First-principles data

rock-salt SrS (Fm-3m) was studied in rSCAN, where its volume equals 27 Å3/atom. Measurements on it find a volume of 27.27 Å³/atom (diffraction). trigonal CGe (P3m1, trigonal) ((0001)-plane biaxial strain: -3%) was studied in MACE-MPA-0 (machine-learned potential), where its volume equals 12 Å3/atom. trigonal ordered Mg0.5Cd0.5S (P3m1, trigonal) was studied in vdW-DF-C09, where its volume equals 24 Å3/atom. tetragonal ordered ZnSe0.25Te0.75 (I-42m, tetragonal) was studied in DFT (PBE), where its volume equals 29 Å3/atom. tetragonal O6Pb2TiZr (P4mm, tetragonal) ((001)-plane biaxial strain: +1%) was studied in DFT-LDA, where its volume equals 13 Å3/atom. Within DFT-LDA, cubic Ti (Im-3m, cubic) is found to have a volume of 16 Å3/atom. Measurements on it find a volume of 17.68 Å³/atom (298 K, diffraction). Within GFN1-xTB (tight binding), orthorhombic Si9Sn5 (Imm2, orthorhombic) is found to have a volume of 26 Å3/atom. Within PET-OMat-S+D3(BJ) (machine-learned potential), trigonal Al4SSeTe2 (P3m1, trigonal) is found to have a volume of 26 Å3/atom. Within DFT-LDA, 1T-TaTe2 (P-3m1) is found to have a volume of 25 Å3/atom. As measured, TaTe2 (C2/m) has a volume of 26.32 Å³/atom (diffraction). Within MACE-MPA-0 (machine-learned potential), tetragonal GeNbO8SiY (I-4m2, tetragonal) is found to have a volume of 12 Å3/atom. orthorhombic ordered Hf0.6Ti0.4N (Immm, orthorhombic) was studied in DFT (PBE), where its volume equals 11 Å3/atom. Within PET-MAD-S 1.6 (machine-learned potential), Co6Nb7 μ phase is found to have a volume of 14 Å3/atom. tetragonal CoFe6Ni2Pd (P4mm, tetragonal) (uniaxial strain ∥ [100]: +3%) was studied in PET-OMat-S (machine-learned potential), where its volume equals 12 Å3/atom. Within DFT-LDA, rhombohedral AlInO6Zn3 (R3m, rhombohedral) is found to have a volume of 11 Å3/atom. In3GaH12 (R-3m) was studied in DFT (PBEsol), where its volume equals 16 Å3/atom. Within SevenNet-l3i5 (machine-learned potential), tetragonal LaNaO6Zr2 (I-42m, tetragonal) is found to have a volume of 14 Å3/atom. monoclinic ordered Ge0.25Si0.75 (Cm, monoclinic) (uniaxial strain ∥ [100]: -0.5%) was studied in Tersoff (force field), where its volume equals 21 Å3/atom. tetragonal O3W (P4/nmm, tetragonal) was studied in WC, where its volume equals 14 Å3/atom. In the lab, O3W (P4/nmm) shows a volume of 13.83 Å³/atom (diffraction). tetragonal O10SbTaV2 (P4, tetragonal) was studied in DFT (PBEsol), where its volume equals 13 Å3/atom. rhombohedral NbO6Sc2Sr (R32, rhombohedral) (6 GPa) was studied in PET-OMat-S (machine-learned potential), where its volume equals 13 Å3/atom. Within DFT (PBEsol), monoclinic ordered NbAs0.375P0.625 (Cm, monoclinic) is found to have a volume of 16 Å3/atom. Within MACE-MPA-0 (machine-learned potential), tetragonal O4PbRu (P-421m, tetragonal) ((100)-plane biaxial strain: -1%) is found to have a volume of 13 Å3/atom. Within PET-OMat-S (machine-learned potential), CoGe (R-3m) is found to have a volume of 13 Å3/atom. rutile NiF2 (P42/mnm) was studied in DFT-LDA, where its volume equals 10 Å3/atom. In experiments on it, the volume is 11.12 Å³/atom (diffraction). orthorhombic CdSSeSn (Amm2, orthorhombic) (6 GPa) was studied in DFT (PBEsol), where its volume equals 21 Å3/atom. cubic perovskite NbO3Sr (Pm-3m, cubic) was studied in DFT (PBE), where its volume equals 13 Å3/atom. Experiment gives NbO3Sr (Pnma) a volume of 13.07 Å³/atom (diffraction). Within DFT (PBE), rhombohedral AlAsInSb (R3m, rhombohedral) is found to have a volume of 30 Å3/atom. hcp Ag (P63/mmc, hexagonal) (hexagonal close-packed starting structure) was studied in GFN1-xTB (tight binding), where its volume equals 19 Å3/atom. In experiments on Ag (P63/mmc), the volume is 17.81 Å³/atom (diffraction). Within Stillinger-Weber (force field), trigonal ordered ZnSe0.5Te0.5 (P3m1, trigonal) ((10-10)-plane biaxial strain: -1%) is found to have a volume of 25 Å3/atom. WC-type AsTa ((0001)-plane biaxial strain: -1.5%) was studied in rSCAN, where its volume equals 17 Å3/atom. HfRhGe (P-62m) (+1.5% biaxial strain in the (0001) plane) was studied in DFT (PBEsol), where its volume equals 16 Å3/atom. Within DFT (PBE), rhombohedral PbS2Zn (R-3m, rhombohedral) is found to have a volume of 21 Å3/atom.